Simulation summary

With PBEsol, we obtain for Li4PCl (R-3m) a C$_{33}$ of 34.87 GPa and a C$_{44}$ of 12.22 GPa. Calculations on LaNi2P2 (I4/mmm) with r²SCAN yield an electronic density of states near the Fermi level (within about 0.2 eV) of 0.367 states/eV per atom. Calculations on Hf1 Ta1 Te4 (P2/m) with r²SCAN+SOC yield an electronic density of states near the Fermi level (within about 0.4 eV) of 0.470 states/eV per atom. With PBEsol, we obtain for a two-dimensional crystal of Hf2 S6 Zr1 a calculated E$_{gap}$ of 1.1 eV. Calculations on the (100) surface of NbAs2 (C2/m) (4.1 Å film) with PBEsol yield an electron work function of 5.1 eV. With PET-MAD-S 1.6 (machine-learned potential), we obtain for Ag7Au5In2Sn2 (I-42m) a formation energy per atom of 0.0 eV per atom. With optB88-vdW, we obtain for a quartz-type germania(0001) slab (9.6 Å thin film) a calculated E$_{gap}$ of 3.3 eV. In the lab, bulk GeO2 (hexagonal, quartz type, P3121) shows a band gap of 6.6 eV. Calculations on bcc iron with PBEsol yield an atomic volume of 11 Å3/atom. Experiment gives Fe (Im-3m) a volume of 11.70 Å³/atom (8 K, diffraction). With optB88-vdW, we obtain for Ag1 Au1 Pt1 (C2/c) (remark: doubtful: it includes the strain energy of another functional's geometry) a formation energy per atom of 0.0 eV per atom. With PBE+D3, we obtain for neutral $\mathrm{Vac_{Ga}}$ (site 3 of 4) in a sheet of Ga4 In2 S5 Se1 (pure-element reservoirs, 36-atom supercell) (remark: doubtful: it includes the strain energy of another functional's geometry) an E$_f$ of 2.6 eV. With PBEsol, we obtain for a half-Heusler TaFeSb(110) slab (F$\bar{4}$3m) (4.2 Å thin film) an E$_{surf}$ of 2.2 J/m2. With PET-OMat-S (machine-learned potential), we obtain for a Nb1 W2(001) slab (I4/mmm) (14.5 Å thin film) an E$_{surf}$ of 4.2 J/m2. With PBE, we obtain for the (100) surface of HfZr2N3 (P21/m) (11.2 Å film) a mean nearest-neighbour (NN) spacing of 2.186 Å, a separation of the film's two opposite outermost atomic planes of 9.912 Å and a shortest interatomic distance d$_{min}$ of 2.037 Å. With PBEsol, we obtain for an α-molybdenum digermanide(100) slab (12.6 Å thin film) an electronic density of states near the Fermi level (within about 0.2 eV) of 0.488 states/eV per atom. With r²SCAN, we obtain for a (110)-cut slab of Cu1 Sn4 (thickness: approx. 8 Å) an electron work function of 4.2 eV. Calculations on Al1 Cu2 In1 O4 (P$\bar{3}$m1) with HSEsol yield a calculated widest gap in the density of states around E$_F$ of 2.181 eV and a calculated energy gap between occupied and unoccupied states of 2.181 eV. Calculations on Al1 Ga1 In2 O6 (Pm) with PBE+D3(BJ) (remark: doubtful: it includes the strain energy of another functional's geometry) yield a formation energy per atom of -1.9 eV per atom. Calculations on PbSrHf2O6 (P4/mmm) with SCAN (remark: doubtful) yield an orientationally averaged effective hole mass (harmonic average) of 1.505 m_e. Calculations on neutral $\mathrm{Mg_{i}}$ in Mg1 Se2 Zn1 (R$\bar{3}$m) (28-atom supercell) with r²SCAN yield a largest displacement of a host atom of 2.868 Å. Calculations on $\mathrm{Sb_{Ta}}$ in a sheet of tantalum(IV) sulfide (on 1 of 12 sublattice sites) with r²SCAN yield an electronic density of states near the Fermi level (within about 0.4 eV) of 0.392 states/eV per atom. With HSE06, we obtain for Al4 Ge1 S10 Si1 (Pmn2$_1$) a calculated widest gap in the density of states around E$_F$ of 3.078 eV and a calculated energy gap between occupied and unoccupied states of 3.078 eV. Calculations on Al3 B1 P4 (P$\bar{4}$3m) with WC yield a calculated E$_{gap}$ of 1.0 eV. Calculations on a Mg2 Sb3(11$\bar{2}$0) slab (P$\bar{3}$m1) (7.2 Å thin film) with PBE yield an electronic density of states near the Fermi level (within about 0.2 eV) of 0.455 states/eV per atom. With r²SCAN, we obtain for neutral $\mathrm{Vac_{Te}}$ (site 8 of 9) in a sheet of Bi2 Sb4 Te9 (pure-element reservoirs, 30-atom supercell) an E$_f$ of 1.4 eV.